Calculated properties

When Ge$_6$S$_3$Se$_2$Te (space group No. 8) (biaxially strained by +2.4% in the (001) plane) is calculated with PBEsol, the strain-induced change in total energy is 8.901 meV/atom and the mean in-plane stress σ$_∥$ (positive = tensile) is 2.809 GPa. When AlZnLiBa (space group No. 160) (at the lattice parameters of BaCuZnAl) is calculated with PBEsol, the near-Fermi-level density of states (DOS, window half-width ≈ 0.2 eV) is 0.602 states/eV per atom and the mean Fermi velocity ⟨v$_F$⟩ is 3.942 10⁵ m/s. When ZnSn$_2$PbTe$_4$ (space group No. 25) is calculated with LDA, the ΔE$_f$ is -0.22 eV per atom. We ran LDA (VWN) on SnAu$_6$Pd (space group No. 139) (at the lattice parameters of PdAu$_6$Ga) and found that its near-Fermi-level density of states (DOS, window half-width ≈ 0.2 eV) is 0.249 states/eV per atom. We ran PBEsol on Ni$_2$ZrSb (space group No. 194) and found that its ΔE$_f$ is -0.62 eV per atom. When Ni$_3$Pd$_2$Rh$_3$Fe$_8$ (space group No. 38) is calculated with MACE-MPA-0 (machine-learned potential), the B$_0$ is 167 GPa. We ran HSE06 on corundum-type Mg4Ta2O9 (space group P-3c1) (-1.5% biaxial strain in the (0001) plane) and found that its unit-cell edge length a is 5.076 angstrom, its lattice constant c is 14.16 angstrom, its ρ$_{calc}$ is 6.341 g cm⁻³, its average distance from each atom to its closest neighbor is 1.950 angstrom, its shortest Ta–neighbor distance in the first coordination shell is 1.892 angstrom and its maximum first-shell Ta–neighbour separation r$_{max}$ is 2.106 angstrom. When unstrained Mg4Ta2O9 (Nb2Mn4O9 type, P-3c1) is measured, a = 5.17, c = 14.143 Å. We ran r²SCAN on ZrNbSi$_2$Bi$_2$ (space group No. 99) and found that its elastic constant C$_{33}$ is 165.3 GPa, its elastic constant C$_{44}$ is 94.42 GPa, its isotropic Poisson ratio (VRH) is 0.212, its longitudinal wave speed c$_L$ in a polycrystal is 4.893 km s⁻¹, its aggregate shear-wave velocity V$_S$ is 2.957 km s⁻¹ and its Debye temperature Θ$_D$ from the average sound velocity is 355.3 K. When Ni$_5$Lu (space group No. 191) (+3% [0001] uniaxial strain) is calculated with PBEsol, the volume is 12.9 A^3/atom. Measurements on unstrained Ni5Lu (P6/mmm) find a volume of 13.39 Å³/atom (diffraction). We ran mBEEF on VKN$_2$ (space group No. 227) and found that its ΔE$_f$ is -0.85 eV per atom. When PbInIO$_6$ (space group No. 149) is calculated with B3LYP, the calculated E$_g$ is 3.35 eV. When CrS$_2$ (space group No. 122) is calculated with LDA, the total magnetic moment per atom is 0.64 μB/atom. When Ti5Ni3 (space group Im-3m) is calculated with PBEsol, the near-Fermi-level density of states (DOS, window half-width ≈ 0.2 eV) is 1.614 states/eV per atom, the isotropic shear modulus μ (Hill approximation) is 26.80 GPa, the E$_{VRH}$ is 75.98 GPa, the elastic constant C$_{11}$ is 201.3 GPa, the elastic constant C$_{12}$ is 129.6 GPa and the elastic constant C$_{44}$ is 22.03 GPa. When Co$_2$TaMg (space group No. 225) is calculated with HSEsol, the calculated E$_g$ is 0.00 eV. We ran r²SCAN on Al$_3$MnSr (space group No. 221) and found that its longitudinal wave speed c$_L$ in a polycrystal is 6.060 km s⁻¹, its aggregate shear-wave velocity V$_S$ is 3.496 km s⁻¹ and its Debye temperature Θ$_D$ from the average sound velocity is 423.7 K. We ran MS0 on Ti4CoPt (space group P4/mmm) and found that its volume is 15.2 A^3/atom. We ran LDA on GaScYN$_3$ (space group No. 44) and found that its electron band mass is 0.35 m₀. We ran r²SCAN on ScVTa2O8 (space group P2) and found that its shortest O–neighbor distance in the first coordination shell is 1.889 angstrom and its maximum first-shell O–neighbour separation r$_{max}$ is 2.139 angstrom. We ran PBEsol on TaCrF$_6$ (space group No. 123) (P4/mmm atomic arrangement with 33% mixed pairs) and found that its near-Fermi-level density of states (DOS, window half-width ≈ 0.4 eV) is 0.418 states/eV per atom, its spin polarization around the Fermi energy is -4.22 %, its maximum site-projected spin moment is 3.258 μ_B and its relative energy E$_{rel}$ (reference: Fm$\bar{3}$m ordering) is 74.28 meV/atom. When Ag$_5$Se$_2$Cl (space group No. 12) ((001) in-plane biaxial strain of +2.4%, no out-of-plane cell relaxation) is calculated with vdW-DF-C09, the electron band mass is 0.21 m₀. We ran MS2 on PtGe (space group No. 194) and found that its volume is 16.8 A^3/atom. Experiment gives PtGe (Pnma) a volume of 16.08 Å³/atom (diffraction). When GeSc$_2$S$_2$Te$_2$ (space group No. 44) is calculated with PBEsol (remark: doubtful: it includes the strain energy of another functional's geometry), the ΔE$_f$ is -1.06 eV per atom. When Nb5VCoCu (space group Pmm2) is calculated with PET-OMat-S (machine-learned potential) (remark: without LO-TO splitting), the maximum zone-center phonon frequency (no LO-TO splitting) is 289 cm^-1. We ran r²SCAN on HfZrSi2 (space group P4/mmm) and found that its ρ$_{calc}$ is 6.984 g cm⁻³, its average distance from each atom to its closest neighbor is 2.685 angstrom, its unit-cell edge length a is 3.798 angstrom, its lattice constant c is 5.370 angstrom and its mean distance between the silicon site and the 6 closest atoms is 2.686 angstrom.